RhSeI [P6$_{3}$mc] by rev-vdW-DF2 → net moment 0.0 μB per atom
ZnCoF$_{6}$ [R-3] by r2SCAN+U → largest atomic moment 0.93 μB, magnetisation 0.00 T, lead of parallel spins over the best other order -0.9 meV per magnetic atom
Be$_{3}$Fe$_{2}$Zr$_{3}$O$_{12}$ [Ia-3d] by r2SCAN+U → largest atomic moment 4.00 μB, magnetisation 0.00 T, lead of parallel spins over the best other order -17 meV per magnetic atom
HfBe3B2 [P6/mmm] by DFT (PBE) → net moment 0.0 μB per atom
NiTiTa$_{2}$O$_{8}$ [Cmm2] by DFT (PBE) → energy of formation -2.5 eV per atom
ordered HfI$_{1.5}$Br$_{0.5}$ [P2$_{1}$/m] by r2SCAN+rVV10 → energy of formation -0.9 eV per atom
RbLuHgF$_{6}$ [P-6] by r2SCAN meta-GGA → density 7.76 g/cm³, energy above competing phases 50 meV/atom, cohesive energy 4.33 eV/atom
NaCuFe$_{2}$S$_{4}$ [P2$_{1}$] by r2SCAN meta-GGA → density 3.37 g/cm³, energy above competing phases 24 meV/atom, cohesive energy 3.96 eV/atom
chalcopyrite AuInTe$_{2}$ by HSE06 hybrid DFT → calculated least direct gap 0.05 eV
Sc$_{2}$(SeO$_{3}$)$_{3}$ [P6$_{3}$/m] by r2SCAN+rVV10 → volume 15 Å³ per atom [experiment: volume = 15.68 Å³/atom (diffraction)]
AgPd$_{2}$SnSe$_{4}$ [R-3m] by r2SCAN meta-GGA → calculated band gap 0.0 eV
CuCr$_{2}$S$_{4}$ [Cmmm] by DFT (PBE) → volume 17 Å³ per atom [experiment: CuCr2S4 (Fd-3m): volume = 16.86 Å³/atom (diffraction)]
Ag2Se [P4/nmm] by r2SCAN+D4 → net moment 0.0 μB per atom
PtO$_{2}$ [Pa-3] by r2SCAN meta-GGA → electronic permittivity by r2SCAN 12.60
Cs$_{2}$Si$_{2}$S$_{5}$ [C2/c] by HSEsol → energy of formation -1.2 eV per atom
CsCdAs [P63/mmc] by r2SCAN+rVV10 → Debye mean of the sound speeds 2.08 km/s, highest sound speed in any direction 3.83 km/s, lowest sound speed in any direction 1.64 km/s, acoustic impedance of a polycrystal 16.8 MRayl, least lattice thermal conductivity at 300 K by Cahill's model 0.36 W/(m K)
Na2NiO2 [Immm], no spin by r2SCAN meta-GGA → density 3.74 g/cm³, cohesive energy 3.88 eV/atom
CuCr$_{5}$S$_{8}$ [I-4m2] by r2SCAN meta-GGA → density 3.91 g/cm³, energy above competing phases 15 meV/atom, cohesive energy 4.17 eV/atom, states at Fermi level 0.29 per eV per atom
TlBiF4 [P3121] by DFT (PBE) → volume 19 Å³ per atom
KIOF$_{4}$ [Cm] by G₀W₀@r2SCAN (with r2SCAN's spin-orbit coupling added) → calculated least direct gap by G0W0 with spin-orbit coupling 8.79 eV, calculated excess of the least direct gap over the band gap by G0W0 with spin-orbit coupling 0.08 eV
Rb3TmO3 [C2/m] by HSE06 hybrid DFT (remark: 4f levels left out) → calculated band gap 3.5 eV
Li$_{2}$CoS$_{2}$ [P4$_{2}$/nmc] by r2SCAN+rVV10 → density 2.79 g/cm³, energy above competing phases 119 meV/atom, cohesive energy 3.86 eV/atom
CsInBr$_{4}$ [P4/n] by r2SCAN+rVV10 → energy of formation -1.4 eV per atom
CoPdCl$_{6}$ [R-3] by r2SCAN+U → density 3.72 g/cm³, energy above competing phases 58 meV/atom
W$_{2}$Os$_{3}$Be [P6$_{3}$/mmc] by r2SCAN meta-GGA → density 18.73 g/cm³, energy above competing phases 301 meV/atom, cohesive energy 7.19 eV/atom, states at Fermi level 0.75 per eV per atom
K$_{2}$FeIO$_{6}$ [P-3m1] by r2SCAN+U → largest atomic moment 3.99 μB, magnetisation 0.00 T, lead of parallel spins over the best other order -13 meV per magnetic atom
Mg$_{7}$Si$_{2}$Sb$_{2}$ [Cmm2] by r2SCAN+rVV10 → net moment 0.0 μB per atom
Li2Zr5N7 [R3m] by r2SCAN meta-GGA → net moment 0.0 μB per atom
Cs$_{2}$TlTaS$_{4}$ [Aem2] by r2SCAN+rVV10 → volume 33 Å³ per atom
RbCu$_{3}$S$_{3}$ [Pm-3n] by r2SCAN meta-GGA → net moment 0.0 μB per atom
BeAl$_{2}$VO$_{6}$ [Pnma] by r2SCAN+U → energy of formation -3.0 eV per atom
Sr2CrOsO6 [P21/m] by r2SCAN+U → largest atomic moment 2.29 μB, magnetisation 0.00 T, lead of parallel spins over the best other order -224 meV per magnetic atom [experiment: Sr2CrOsO6 (R-3): ordered moment = 2.03 μB (for Cr, give or take 0.3, at 2 K, by neutron diffraction, on a powder); Sr2CrOsO6 (R-3): saturation moment per atom = 0.022 μB (polycrystal, 4.5 K, vibrating-sample magnetometry up to 35 T)]